Ca3SeTe2 in #187 by DFT (PBEsol) → elastic Debye temperature 259.2 K
WP in #109 by DFT (PBEsol) → elastic Debye temperature 431.9 K [measured: WP (Pnma): Debye temperature = 472 K (single crystal, calorimetric, low-temperature specific heat)]
Mg2ZrTiS6 in R3 by DFT (PBE) → elastic Debye temperature 388.9 K
D022 TaAl3 by DFT (PBEsol) → elastic Debye temperature 520.9 K
Si6Ge5Sn in #8 by PET-OMAD-S (machine-learned potential) → elastic Debye temperature 369.4 K
PbTiO2Te in #99 by DFT (PBEsol) → elastic Debye temperature 278.0 K
SnSi4C2Ge3 in #8 by SevenNet-l3i5 (machine-learned potential) → elastic Debye temperature 348.3 K
ScPb2SbO6 in #123 by DFT (PBEsol) → elastic Debye temperature 444.2 K